* MnFe3 (space group Cmmm, orthorhombic): PBEsol energy of formation 0.04 eV/atom
* YTaO4 (space group C2/m, monoclinic): PBE energy of formation -3.23 eV/atom; vs observed: YTaO4 (M' monoclinic, P2/c): formation enthalpy -2067 kJ/mol (powder, 298 K, oxide melt solution calorimetry with literature oxide enthalpies)
* SnHf2GeO8 (space group P2, monoclinic): SevenNet-l3i5 (machine-learned potential) energy of formation -2.54 eV/atom
* rock salt HfC: PBE energy of formation -1.01 eV/atom; vs observed: formation enthalpy -230.3 kJ/mol (B1, 298 K)
* AuBiTe4 (space group P2/m, monoclinic): PBEsol energy of formation -0.09 eV/atom
* InAl2GaSb4 (space group Pmm2, orthorhombic): PBE energy of formation -0.14 eV/atom
* GaSc3O6 (space group R3): PBEsol energy of formation -3.19 eV/atom
* Sn2ZnO3 (space group P2_1/m, monoclinic): PBE+D3(BJ) energy of formation -1.21 eV/atom
* TiCoBi (space group F-43m): LDA (remark: doubtful: it includes the strain energy of another functional's geometry) energy of formation -0.42 eV/atom
* B20 PtAl (space group P2_13, cubic): PBE (remark: doubtful: it includes the strain energy of another functional's geometry) energy of formation -1.03 eV/atom; vs observed: formation enthalpy -199.9 kJ/mol, or -1.036 eV/atom (quoted from the de Boer and Pretorius compilations)
* In3Ga2N2As3 (space group Cm): PBE energy of formation -0.03 eV/atom
* CsHSO4 (space group P21/c): SevenNet-0 (machine-learned potential) energy of formation -1.62 eV/atom; vs observed: formation enthalpy -1158.1 kJ/mol (298 K)
* ZrCl4 (space group P2/c, monoclinic): optB88-vdW energy of formation -2.21 eV/atom; vs observed: formation enthalpy -233 kcal/mol (298 K)
* CdAl2 (space group Immm): LDA (remark: doubtful: it includes the strain energy of another functional's geometry) energy of formation 0.12 eV/atom
* AsP (space group C2, monoclinic), two-dimensional crystal, 1 monolayer: SevenNet-l3i5 (machine-learned potential) (remark: doubtful: it includes the strain energy of another functional's geometry) energy of formation 0.04 eV/atom
* HfSeTe (space group P3m1, trigonal): PBE+D3(BJ) energy of formation -1.07 eV/atom
* L12 Zr3Al: PET-MAD-S 1.6 (machine-learned potential) energy of formation -0.33 eV/atom
* In2Bi (space group P6_3/mmc, hexagonal): PET-OMAD-S (machine-learned potential) energy of formation 0.00 eV/atom
* HfZr2Se6 (space group R-3, rhombohedral): PET-OMat-S+D3(BJ) (machine-learned potential) energy of formation -1.34 eV/atom
* InVO3 (space group R32, rhombohedral): PW91 (remark: doubtful: it includes the strain energy of another functional's geometry) energy of formation -2.00 eV/atom
* Ti3Nb (space group I4/mmm, tetragonal): PBEsol energy of formation 0.08 eV/atom
* RbKPtCl6 (space group F-43m): PBEsol energy of formation -1.29 eV/atom
* ilmenite-type MgTiO3: WC (remark: doubtful: it includes the strain energy of another functional's geometry) energy of formation -3.05 eV/atom; vs observed: formation enthalpy -1570 kJ/mol (298 K, Kubaschewski's thermochemical tables)
* Sn2GeSi (space group P3m1, trigonal): PBEsol energy of formation 0.12 eV/atom
* NiAs-type MoN: PBE (remark: doubtful: it includes the strain energy of another functional's geometry) energy of formation -0.32 eV/atom; vs observed: MoN (phase not stated): formation enthalpy -70 kJ/mol
* Cs2Te (space group Pnma, orthorhombic): PBEsol energy of formation -1.04 eV/atom; vs observed: formation enthalpy -361.42 kJ/mol (solution calorimetry)
* Cs3Rb3O2Br2 (space group Fmmm, orthorhombic): MACE-MPA-0 (machine-learned potential) energy of formation -1.36 eV/atom
* PbSeO3 (space group P21/m): MACE-MPA-0 (machine-learned potential) (remark: doubtful: it includes the strain energy of another functional's geometry) energy of formation -1.19 eV/atom; vs observed: formation enthalpy -532.08 kJ/mol (single crystal, 298 K, solution calorimetry)
* β-Mg2P2O7 (space group C2/m, monoclinic): MACE-MPA-0 (machine-learned potential) energy of formation -2.71 eV/atom
* AgAlCl4 (space group C2/m), sheet, 1 layer: PBE+D3 (remark: doubtful: it includes the strain energy of another functional's geometry) energy of formation -1.20 eV/atom
* trirutile MgTa2O6: RPBE (remark: doubtful: it includes the strain energy of another functional's geometry) energy of formation -2.66 eV/atom
* ScTaNb2Re2 (space group Imm2, orthorhombic): r²SCAN energy of formation -0.18 eV/atom